Simulation summary

Task: estimate the r2SCAN result for TlHgCl3 (thallium mercury chloride) [Pnma] (remark: doubtful: it includes the strain energy of another functional's geometry).
Answer: ΔH_f -0.95 eV atom⁻¹

Task: estimate the r²SCAN+rVV10 result for tetragonal perovskite SnTiO3 [P4mm].
Answer: ΔH_f -2.53 eV atom⁻¹

Q: What does HSE06 give for intermetallic ScHfZn2 [P4/mmm] (remark: doubtful: it includes the strain energy of another functional's geometry)?
A: The ΔH_f is -0.29 eV atom⁻¹.

Q: What does BEEF-vdW give for Bi2O2Se [C2/c] (remark: doubtful: it includes the strain energy of another functional's geometry)?
A: The ΔH_f is -0.91 eV atom⁻¹.
Measurements on Bi2O2Se (I4/mmm) find a formation enthalpy of -438 kJ/mol, or -0.907 eV per atom (give or take 0.035, at 298 K, from decomposition pressures).

Q: What does revTPSS give for MnBeTe2 (manganese beryllium telluride) [Cm] (remark: not the ground state; doubtful: it includes the strain energy of another functional's geometry)?
A: The ΔH_f is -0.17 eV atom⁻¹.

Task: estimate the r²SCAN+SOC result for intermetallic BaMgAg2In [I-4m2] (remark: doubtful: it includes the strain energy of another functional's geometry).
Answer: ΔH_f -0.30 eV atom⁻¹

Task: estimate the LDA result for Y4InSe2S [I4/mmm].
Answer: ΔH_f -1.67 eV atom⁻¹

Q: What does PET-MAD-S 1.6 (machine-learned potential) give for Cs2N3Cl [P4/mbm]?
A: The ΔH_f is -0.91 eV atom⁻¹.

Q: What does PET-OMAD-S (machine-learned potential) give for K2S3 (potassium sulfide) [Cmc21]?
A: The ΔH_f is -0.84 eV atom⁻¹.
In experiments on K2S3 (Cmc21), the formation enthalpy is -474 kJ/mol (orthorhombic).

Q: What does MS-PBEl give for intermetallic YTiCu5Pd [Pmm2] (remark: doubtful: it includes the strain energy of another functional's geometry)?
A: The ΔH_f is -0.25 eV atom⁻¹.

Q: What does PET-OMat-S (machine-learned potential) give for Ba5Ca [P4/mmm]?
A: The ΔH_f is 0.01 eV atom⁻¹.

Q: What does MACE-MPA-0 (machine-learned potential) give for intermetallic CrCo5 [Cm]?
A: The ΔH_f is 0.05 eV atom⁻¹.

Q: What does LDA give for intermetallic Ni2Ga2Al [P-3m1] (remark: doubtful: it includes the strain energy of another functional's geometry)?
A: The ΔH_f is -0.55 eV atom⁻¹.

Q: What does PET-OMat-S (machine-learned potential) give for Ti5CrRh4 [P4/mmm]?
A: The ΔH_f is -0.63 eV atom⁻¹.

Task: estimate the HSE06 result for Ta3NbO6 (tantalum niobium oxide) [P-1].
Answer: ΔH_f -2.53 eV atom⁻¹

Q: What does PET-OMAD-S (machine-learned potential) give for Zr2Sb (zirconium antimonide) [I4/mmm]?
A: The ΔH_f is -0.72 eV atom⁻¹.